{"formula": "BaNiO3-type ZrBaSe3", "xc": "GGA-PBE", "volume [Å³ per atom]": 29}
{"formula": "GaIn2PAs2", "sg": "Cm", "case": "biaxial ε∥ = +1%, (001) plane", "xc": "GGA-PBEsol", "volume [Å³ per atom]": 26}
{"formula": "B3 AlAs", "case": "biaxial ε∥ = -1.5%, (001) plane", "xc": "PET-OMat-S+D3(BJ) (machine-learned potential)", "volume [Å³ per atom]": 22, "measured": "unstrained AlAs (F-43m): volume 22.67 Å³/atom (diffraction)"}
{"formula": "Ag6PAs", "sg": "P4/mmm", "xc": "GGA-PBE", "volume [Å³ per atom]": 18}
{"formula": "scandium aluminum phosphide Sc2AlP3", "sg": "P-6m2", "xc": "MACE-MPA-0 (machine-learned potential)", "volume [Å³ per atom]": 18}
{"formula": "GeSiO4", "sg": "C2", "xc": "MACE-MPA-0 (machine-learned potential)", "volume [Å³ per atom]": 16}
{"formula": "titanium fluoride TiF", "sg": "P4_2/mmc", "case": "under 10 GPa pressure", "xc": "MACE-MPA-0 (machine-learned potential)", "remark": "doubtful: it relaxed to a cell whose proportions differ from the given one's by over 8%", "volume [Å³ per atom]": 12}
{"formula": "platinum sulfide PtS2", "sg": "P-3m1", "xc": "vdW-DF-cx", "volume [Å³ per atom]": 17, "measured": "volume 18.26 Å³/atom (diffraction)"}
{"formula": "B6P", "sg": "R-3m", "case": "uniaxially strained by +1% along [0001]", "xc": "PET-OMAD-S+D3(BJ) (machine-learned potential)", "volume [Å³ per atom]": 9}
{"formula": "Ti6Co3Al7", "sg": "Pmm2", "case": "at 15 GPa", "xc": "EAM (force field)", "volume [Å³ per atom]": 14}
{"formula": "niobium tantalum nitride NbTaN2", "sg": "P-6m2", "xc": "r²SCAN", "volume [Å³ per atom]": 11}
{"formula": "CdI2-type CoBr2", "case": "AFM stacking of FM (10-11) layers", "xc": "DFT-LDA", "remark": "doubtful", "volume [Å³ per atom]": 20}
{"formula": "RuPbO3Te", "sg": "Amm2", "xc": "SevenNet-l3i5 (machine-learned potential)", "volume [Å³ per atom]": 19}
{"formula": "Y2Si2O7", "sg": "P2_1/m", "xc": "GGA-PBEsol", "volume [Å³ per atom]": 13, "measured": "volume 12.79 Å³/atom (diffraction)"}
{"formula": "bismuth aluminum oxide BiAlO3", "sg": "R-3c", "case": "under 2.5 GPa pressure", "xc": "GGA-PBEsol", "volume [Å³ per atom]": 11}
{"formula": "Cu2CdSnTe4", "sg": "I-42m", "case": "+2.4% biaxial strain in the (001) plane", "xc": "PET-OMAD-S (machine-learned potential)", "volume [Å³ per atom]": 30}
{"formula": "BNbC2", "sg": "P3m1", "xc": "r²SCAN", "volume [Å³ per atom]": 10}
{"formula": "indium gallium arsenide In2GaAs3", "sg": "I-4m2", "xc": "GGA-PBEsol", "volume [Å³ per atom]": 26}
{"formula": "rubidium potassium selenide RbK3Se2", "sg": "P6/mmm", "xc": "PET-OMAD-S (machine-learned potential)", "volume [Å³ per atom]": 39}
{"formula": "ZrTa2 intermetallic", "sg": "I4/mmm", "case": "uniaxially strained by -1.5% along [001]", "xc": "DFT-LDA", "volume [Å³ per atom]": 18}
{"formula": "rock-salt GeS", "xc": "GGA-PBEsol", "volume [Å³ per atom]": 19, "measured": "GeS (Pnma): volume 20.48 Å³/atom (diffraction)"}
{"formula": "tin hafnium zirconium oxide Sn2HfZrO6", "sg": "R3m", "case": "under 6 GPa pressure", "xc": "GGA-PBE", "volume [Å³ per atom]": 14}
{"formula": "MoNi3", "sg": "Pmmn", "xc": "r²SCAN", "volume [Å³ per atom]": 12, "measured": "volume 11.90 Å³/atom (diffraction)"}
{"formula": "TiSi2O6", "sg": "C2", "xc": "AM05+U", "volume [Å³ per atom]": 15}